{"formula": "SiGe", "sg": "Pmma, no. 51", "xc": "r2SCAN", "G_Hill [GPa]": 62.80, "E_VRH [GPa]": 151.0, "ΔE (vs. Cm phase) [meV atom⁻¹]": 0.91}
{"formula": "Ag2Pt", "sg": "Fm-3m, no. 225", "xc": "PBE", "remark": "doubtful: differences from other cells or methods may come from unequal k-meshes, smearings or other settings", "G_Hill [GPa]": 4.89, "E_VRH [GPa]": 14.43, "elastic constant C11 [GPa]": 97.88, "elastic constant C12 [GPa]": 89.71, "elastic constant C44 [GPa]": 5.52}
{"formula": "cubic MgRbF3", "xc": "SevenNet-0 (machine-learned potential)", "G_Hill [GPa]": 37.88, "E_VRH [GPa]": 94.64, "elastic constant C11 [GPa]": 105.2, "elastic constant C12 [GPa]": 41.71, "elastic constant C44 [GPa]": 42.66, "largest normal-mode wavenumber at the simulation cell's Brillouin-zone center [cm-1]": 418.9}
{"formula": "VRe3P4", "sg": "Pmm2", "xc": "PET-OMat-S (machine-learned potential)", "G_Hill [GPa]": 105.8, "E_VRH [GPa]": 274.3, "νH": 0.297, "polycrystalline P-wave velocity [km s⁻¹]": 5.790, "transverse acoustic velocity vT in polycrystalline form [km s⁻¹]": 3.114, "θD from the mean sound velocity [K]": 429.9}
{"formula": "SnPbTe2", "sg": "R-3m, no. 166", "xc": "PET-OMat-S (machine-learned potential)", "G_Hill [GPa]": 19.59, "E_VRH [GPa]": 50.13, "elastic constant C11 [GPa]": 62.20, "elastic constant C12 [GPa]": 18.68, "elastic constant C13 [GPa]": 31.56, "elastic constant C33 [GPa]": 53.13}
{"formula": "Hg2SSe", "sg": "P3m1, no. 156", "xc": "Stillinger-Weber (force field)", "G_Hill [GPa]": 21.30, "E_VRH [GPa]": 57.09, "elastic constant C11 [GPa]": 89.76, "elastic constant C12 [GPa]": 46.86, "elastic constant C13 [GPa]": 42.13, "elastic constant C33 [GPa]": 93.57}
{"formula": "L12 InAg3", "xc": "PET-OMat-S (machine-learned potential)", "G_Hill [GPa]": 12.17, "E_VRH [GPa]": 34.67, "elastic constant C11 [GPa]": 78.27, "elastic constant C12 [GPa]": 75.24, "elastic constant C44 [GPa]": 33.65, "νH": 0.424, "expt.": "InAg3 (alloy, P63/mmc): Young's modulus 82.3 GPa (303 K, nanoindentation)"}
{"formula": "Al2Ga4N5Sb", "sg": "Pm, no. 6", "xc": "PET-MAD-S 1.6 (machine-learned potential)", "G_Hill [GPa]": 76.49, "E_VRH [GPa]": 192.6}
{"formula": "Co3Ru5MoNb3", "sg": "Pmm2, no. 25", "xc": "MACE-MPA-0 (machine-learned potential)", "G_Hill [GPa]": 75.43, "E_VRH [GPa]": 203.7, "νH": 0.350, "polycrystalline P-wave velocity [km s⁻¹]": 5.648, "transverse acoustic velocity vT in polycrystalline form [km s⁻¹]": 2.714, "θD from the mean sound velocity [K]": 374.5}
{"formula": "AlGa5As6", "sg": "P3m1, no. 156", "xc": "r2SCAN", "G_Hill [GPa]": 47.41, "E_VRH [GPa]": 117.1, "elastic constant C11 [GPa]": 144.6, "elastic constant C12 [GPa]": 42.98, "elastic constant C13 [GPa]": 32.99}
{"formula": "CdHgSe2", "sg": "P-4m2", "xc": "LDA", "remark": "doubtful", "G_Hill [GPa]": 11.12, "E_VRH [GPa]": 31.48, "elastic constant C11 [GPa]": 83.27, "elastic constant C12 [GPa]": 44.82, "elastic constant C13 [GPa]": 57.52, "elastic constant C33 [GPa]": 69.84}
{"formula": "zinc-blende ZnTe", "xc": "PBE", "G_Hill [GPa]": 22.82, "E_VRH [GPa]": 58.35, "elastic constant C11 [GPa]": 63.89, "elastic constant C12 [GPa]": 33.87, "elastic constant C44 [GPa]": 30.23, "expt.": "shear modulus 23.5 GPa, Young's modulus 61.1 GPa, C11 71.3 GPa (cubic), C12 40.7 GPa (300 K), C44 31.2 GPa (cubic)"}
{"formula": "SnPb2Se2Te", "sg": "Immm", "xc": "MACE-MPA-0 (machine-learned potential)", "G_Hill [GPa]": 19.02, "E_VRH [GPa]": 49.42, "νH": 0.299, "polycrystalline P-wave velocity [km s⁻¹]": 3.017, "transverse acoustic velocity vT in polycrystalline form [km s⁻¹]": 1.615, "θD from the mean sound velocity [K]": 170.8}
{"formula": "Sr2TiNbO6", "sg": "P4/mmm", "xc": "PET-OMat-S (machine-learned potential)", "G_Hill [GPa]": 91.10, "E_VRH [GPa]": 231.4, "elastic constant C11 [GPa]": 323.3, "elastic constant C12 [GPa]": 90.66, "elastic constant C13 [GPa]": 92.11, "elastic constant C33 [GPa]": 313.9}
{"formula": "Al2GaIn3N6", "sg": "Cm, no. 8", "xc": "MACE-MPA-0 (machine-learned potential)", "G_Hill [GPa]": 68.42, "E_VRH [GPa]": 175.5, "νH": 0.283, "Vickers hardness HV from an empirical formula [GPa]": 10.33, "polycrystalline P-wave velocity [km s⁻¹]": 6.278, "transverse acoustic velocity vT in polycrystalline form [km s⁻¹]": 3.455}
{"formula": "In2GaAlSe6", "sg": "Cm", "xc": "MACE-MPA-0 (machine-learned potential)", "G_Hill [GPa]": 17.17, "E_VRH [GPa]": 45.80, "νH": 0.334, "polycrystalline P-wave velocity [km s⁻¹]": 3.627, "transverse acoustic velocity vT in polycrystalline form [km s⁻¹]": 1.813, "θD from the mean sound velocity [K]": 205.9}
{"formula": "NbSi7C8", "sg": "R3m", "xc": "SevenNet-l3i5 (machine-learned potential)", "G_Hill [GPa]": 102.6, "E_VRH [GPa]": 262.2, "elastic constant C11 [GPa]": 364.8, "elastic constant C12 [GPa]": 133.5, "elastic constant C13 [GPa]": 92.17, "elastic constant C33 [GPa]": 408.2}
{"formula": "TiPbO3", "sg": "Pm-3m, no. 221", "case": "lattice parameters set to BaTiO3 values", "xc": "PBEsol", "G_Hill [GPa]": 85.21, "E_VRH [GPa]": 215.6, "elastic constant C11 [GPa]": 252.1, "elastic constant C12 [GPa]": 103.3, "elastic constant C44 [GPa]": 93.29, "expt.": "unstrained TiPbO3 (P4mm): Young's modulus 81 GPa (298 K); unstrained TiPbO3 (cubic paraelectric, Pm-3m): C11 234 GPa (783 K), C44 62 GPa (783 K)"}
{"formula": "GaIn2B3Sb6", "sg": "P3m1", "xc": "PET-MAD-S 1.6 (machine-learned potential)", "G_Hill [GPa]": 30.63, "E_VRH [GPa]": 78.36, "elastic constant C11 [GPa]": 90.17, "elastic constant C12 [GPa]": 29.62, "elastic constant C13 [GPa]": 41.69, "elastic constant C33 [GPa]": 144.7}
{"formula": "HgCu2Br4", "sg": "I-42m, no. 121", "xc": "PBEsol", "G_Hill [GPa]": 6.57, "E_VRH [GPa]": 17.63, "elastic constant C11 [GPa]": 27.22, "elastic constant C12 [GPa]": 20.35, "elastic constant C13 [GPa]": 14.40, "elastic constant C33 [GPa]": 20.30}
{"formula": "MnZnSSe", "sg": "Cm", "xc": "MACE-MPA-0 (machine-learned potential)", "G_Hill [GPa]": 17.37, "E_VRH [GPa]": 46.71, "νH": 0.344, "polycrystalline P-wave velocity [km s⁻¹]": 4.175, "transverse acoustic velocity vT in polycrystalline form [km s⁻¹]": 2.034, "θD from the mean sound velocity [K]": 239.7}
{"formula": "ZnCd2MgO4", "sg": "P3m1, no. 156", "xc": "SevenNet-0+D3(BJ) (machine-learned potential)", "G_Hill [GPa]": 25.38, "E_VRH [GPa]": 70.63, "elastic constant C11 [GPa]": 136.8, "elastic constant C12 [GPa]": 86.47, "elastic constant C13 [GPa]": 88.57, "elastic constant C33 [GPa]": 183.0}
{"formula": "GeSi3C3Sn", "sg": "Pm", "xc": "PET-OMat-S (machine-learned potential)", "G_Hill [GPa]": 84.79, "E_VRH [GPa]": 209.5}
{"formula": "Hg3MgS2Se2", "sg": "Cm, no. 8", "xc": "PET-OMAD-S (machine-learned potential)", "G_Hill [GPa]": 14.00, "E_VRH [GPa]": 38.57}